Calculated properties

[r2SCAN meta-GGA] tetragonal HfPd2Si4V in P4/mmm (remark: without LO-TO splitting): highest phonon wavenumber at q = 0 (without LO–TO splitting) = 351 cm^-1
[GGA-PBEsol] monoclinic ordered TiTa0.5Nb0.5Cu4 in C2/m, ε_biax = +1% in the (010) plane (remark: without LO-TO splitting): highest phonon wavenumber at q = 0 (without LO–TO splitting) = 310 cm^-1
[r2SCAN meta-GGA] MgCdHgSe3 in Imm2 (remark: without LO-TO splitting): highest phonon wavenumber at q = 0 (without LO–TO splitting) = 286 cm^-1
[r2SCAN meta-GGA] triclinic ordered RuAl0.75In2.25 in P1, ε_biax = +1.2% in the (001) plane (remark: without LO-TO splitting): highest phonon wavenumber at q = 0 (without LO–TO splitting) = 339 cm^-1
[r2SCAN meta-GGA] orthorhombic Rb2Se in Fdd2, at the lattice parameters of Cs2Se (remark: without LO-TO splitting): highest phonon wavenumber at q = 0 (without LO–TO splitting) = 99 cm^-1
[GGA-PBEsol] trigonal O6SnSrW in P312 (remark: without LO-TO splitting): highest phonon wavenumber at q = 0 (without LO–TO splitting) = 764 cm^-1
[optB88-vdW] 2H-Ge, ε_biax = +1.2% in the (11-20) plane (remark: without LO-TO splitting): highest phonon wavenumber at q = 0 (without LO–TO splitting) = 266 cm^-1 [experiment: unstrained Ge (4-layer polytype, P63/mmc): highest zone-centre phonon = 299 cm⁻¹ (powder, Raman)]
[HSE06 hybrid DFT] rhombohedral Co3GaSc2 in R-3m, +0.5% strain applied along the [1-100] axis (remark: without LO-TO splitting): highest phonon wavenumber at q = 0 (without LO–TO splitting) = 364 cm^-1
[GGA-PBEsol] Ti3MoCuNi in I4/mmm, +2% biaxial strain in the (110) plane (remark: without LO-TO splitting): highest phonon wavenumber at q = 0 (without LO–TO splitting) = 278 cm^-1
[r2SCAN meta-GGA] rhombohedral MoPd3 in R-3m, [1-100], [11-20] shear strain component = +6.75% (remark: without LO-TO splitting): highest phonon wavenumber at q = 0 (without LO–TO splitting) = 234 cm^-1
[PET-OMAD-S (machine-learned potential)] tetragonal Au4Ti in I4/m (remark: without LO-TO splitting): highest phonon wavenumber at q = 0 (without LO–TO splitting) = 200 cm^-1
[r2SCAN meta-GGA] monoclinic ordered Rb2Te0.5Se0.5S2 in Cm, at the lattice parameters of Cs4TeSeS4 (remark: without LO-TO splitting): highest phonon wavenumber at q = 0 (without LO–TO splitting) = 368 cm^-1